Simulation summary

compound, symmetry, system, functional, remark, result, measured
YInSbAsO8, "I-4m2, tetragonal", -, r²SCAN+D3(BJ)-ATM+SOC, -, volume 13.2 Å³/atom, -
Ba2H2BrCl3, "Pm, monoclinic", -, N12, -, volume 25.5 Å³/atom, -
RbNiSbF6, "P3, trigonal", -, optPBE-vdW, -, largest spin moment on one atom 1.668 μB, -
Al3AsSb2, I-4m2, -3% uniaxial strain along [001], RS-DDH, -, calculated band gap 1.35 eV, -
stannite Cu2CdGeSe4, -, "(001) biaxial strain, ε = -1.2%", r2SCAN, without LO-TO splitting, top optical phonon 267 cm-1, "unstrained Cu2CdGeSe4 (Pmn21): highest zone-centre phonon 277 cm⁻¹ (powder, 295 K, micro-Raman)"
Ca4Al3GaAs4O4, "P1, triclinic", -, r2SCAN, -, density 3.618 g/cm³; mean distance to the nearest neighbour 2.084 Å; lattice constant a 6.554 Å; lattice constant b 6.801 Å; lattice constant c 6.948 Å; mean distance from the Ca site to its 3 nearest neighbours 2.315 Å, -
Ba4Zn2Sb3P, "Cm, monoclinic", -, HSE06, -, volume 34.3 Å³/atom, -
CsAgC2, "P4/mmm, tetragonal", -, LDA, -, lowest optical phonon at the zone centre (negative if imaginary) 23.62 cm⁻¹, -
Nb2Ti2CN3, "P2/m, monoclinic", -, PBEsol, -, calculated band gap 0.00 eV, -
Cd3Mg5S6Se2, P3m1, -, r2SCAN, -, hole mass (harmonic mean over directions) 0.494 m_e, -
BeHgSn2As4, "I-4, tetragonal", -, PET-OMat-S+D3(BJ) (machine-learned potential), -, volume 25.0 Å³/atom, -
Cd3Zn3S2Te4, "P3m1, trigonal", -, r2SCAN, -, energy of formation -0.60 eV/atom, -
CdSn4Se5, "I4/m, tetragonal", -, SevenNet-l3i5 (machine-learned potential), doubtful: the cell's symmetry or starting geometry may have kept it from a lower structure, lowest optical phonon at the zone centre (negative if imaginary) -44.83 cm⁻¹, -
BaBeAsH, "P3m1, trigonal", -, SCAN+rVV10, -, volume 18.3 Å³/atom, -
Al3PAs2, "P63mc, hexagonal", -, PET-OMAD-S+D3(BJ) (machine-learned potential), -, energy of formation -0.40 eV/atom, -
BaPdZn2, "R-3m, rhombohedral", "+3.6% biaxial strain in (0001), no Poisson relaxation", LDA, -, "density of states within about 0.2 eV of the Fermi level 0.582 states/eV per atom; mean Fermi velocity 5.098 10⁵ m/s; energy relative to the unstrained cell 30.51 meV/atom; mean in-plane stress, positive in tension 5.663 GPa", -
Ga2Al3P3Sb2, R3m, -, SevenNet-l3i5 (machine-learned potential), -, elastic constant C44 27.37 GPa; Poisson's ratio (Hill average) 0.294; Vickers hardness (empirical estimate) 4.587 GPa; longitudinal speed of sound in a polycrystal 5.208 km/s; transverse speed of sound in a polycrystal 2.816 km/s; elastic Debye temperature 323.8 K, -
TaV2C3, "P-6m2, hexagonal", -, SevenNet-l3i5 (machine-learned potential), without LO-TO splitting, top optical phonon 761 cm-1, -
Ta4W, "R-3m, rhombohedral", "ε_[11-20] = -1.5%, uniaxial", EAM (force field), -, lowest optical phonon at the zone centre (negative if imaginary) 112.7 cm⁻¹, -
CoAl4As4Se, "R3m, rhombohedral", -, TASK, -, largest spin moment on one atom 2.497 μB, -
ZrTiW4Mo6, C2/m, -, PET-OMat-S (machine-learned potential), -, lowest optical phonon at the zone centre (negative if imaginary) 112.9 cm⁻¹, -
NbAs, I41md, +1.2% biaxial strain in the (100) plane, PET-MAD-S 1.6 (machine-learned potential), without LO-TO splitting, top optical phonon 266 cm-1, "unstrained NbAs (non-centrosymmetric body-centred tetragonal (NbAs type), I41md): highest zone-centre phonon 268.2 cm⁻¹ (single crystal, 300 K, polarized micro-Raman)"
Hg3WN4, "I-42m, tetragonal", -, r2SCAN, without LO-TO splitting, top optical phonon 859 cm-1, -
Al5As2P3, "R3m, rhombohedral", -, PET-MAD-S 1.6+D3(BJ) (machine-learned potential), -, volume 21.1 Å³/atom, -
KLiO, "Cmce, orthorhombic", -, G0W0+BSE, -, refractive index at 589 nm with excitons 1.833, -
Mo4Se3, R-3m, -, HISS, -, calculated band gap 0.00 eV, -
Ti2SiGe, Amm2, -, PBEsol+DMFT, -, largest lasting moment of a d shell in the paramagnet 0.091 μB; largest instantaneous moment of a d shell 1.645 μB; mass enhancement of the quasiparticles 1.157, -
CdRh2Al, "Fm-3m, cubic", -, HSE06, without LO-TO splitting, top optical phonon 248 cm-1, -
GeSi5C2, Pmm2, "+3.6% uniaxial strain along [100], other dimensions held", HSE06, doubtful, calculated smallest direct gap 0.210 eV, -
LaLu2Ga2, "Fmmm, orthorhombic", -, PET-OMAD-S (machine-learned potential), -, volume 25.5 Å³/atom, -
HfTiRuN3, I4mm, -, PBEsol, -, "density of states within about 0.2 eV of the Fermi level 0.390 states/eV per atom; Drude plasma energy (mean over directions) 5.035 eV; Drude plasma energy (in the basal plane) 5.983 eV; Drude plasma energy (along c) 2.108 eV; resistivity times mean free path, ρλ (mean over directions) 11.98 10⁻¹⁶ Ω m²; resistivity times mean free path, ρλ (in the basal plane) 8.527 10⁻¹⁶ Ω m²", -
SrNiSiGe2, Fmm2, -, LDA, doubtful: it includes the strain energy of another functional's geometry, energy of mixing from SrNiSi3 and SrNiGe3 in the I4mm structure 14.59 meV/atom, -